According to HSE, the (11-20) surface plane of CsICl6 [R-3m, #166] (5.0 Å thick film) has a calculated lowest direct bandgap of 3.090 eV.
According to HISS, the (10-10) surface plane of beta2-Na2ThF6 (20.7 Å thick film) has a calculated lowest direct bandgap of 9.643 eV.
At the HSE level, a film with its surfaces parallel to the (010) planes of NaGaO2 (thickness ~7 Å, Cu replacing the outermost Na atoms) shows a calculated lowest direct bandgap of 3.256 eV.
According to HSEsol+SOC, the (11-20) surface plane of RbMgIrCl6 [P312, #149] (9.4 Å thick film) has a calculated lowest direct bandgap of 2.317 eV.
According to HSE, AgAlSe2 [P4_2/m, #84] has a calculated lowest direct bandgap of 3.675 eV. Experiment gives AgAlSe2 (I-42d) a band gap of 2.55 eV.
At the PBE0@PBE level, the (001) surface of KHgS [C2/m] (21.3 Å film) shows a calculated lowest direct bandgap of 2.539 eV.
According to r²SCAN, the (11-20) surface plane of Cd3STe2 [P3m1, #156] (8.9 Å thick film) has a calculated lowest direct bandgap of 1.812 eV.
At the HSE06+D3 level, a 2D sheet of B2S2O9 [C2, #5] (2 monolayers) shows a calculated lowest direct bandgap of 9.490 eV.
According to HSE, the (10-10) surface plane of Pb2SnS2Te [P-3m1, #164] (7.4 Å thick film) has a calculated lowest direct bandgap of 1.841 eV.
At the HSE06@PBE level, the (100) surface plane of PbFCl-type YOCl (9.7 Å thick film) shows a calculated lowest direct bandgap of 5.998 eV.
According to HSE, the (11-20) surface plane of MgZn2O3 [P-3m1, #164] (6.0 Å thick film) has a calculated lowest direct bandgap of 2.231 eV. In experiments on MgZn2O3 (alloy, P63mc), the band gap is 3.99 eV (film, optical transmission).
At the HISS+SOC level, the (100) surface plane of AuTlS2 [P4/mbm, #127] (7.4 Å thick film) shows a calculated lowest direct bandgap of 1.976 eV.
At the r²SCAN level, the (110) surface plane of ordered AlP0.5As0.5 [I-42d, #122] (9.8 Å thick film) shows a calculated lowest direct bandgap of 1.599 eV.
According to r²SCAN, the (001) surface plane of IrPTe [P2_13, #198] (9.0 Å thick film) has a calculated lowest direct bandgap of 0.464 eV.
According to HSEsol, a 2D sheet of YFBr2 [Immm, #71] (4 monolayers) has a calculated lowest direct bandgap of 4.988 eV.
At the HISS level, PbGe2Br6 [C2/m, #12] shows a calculated lowest direct bandgap of 3.369 eV.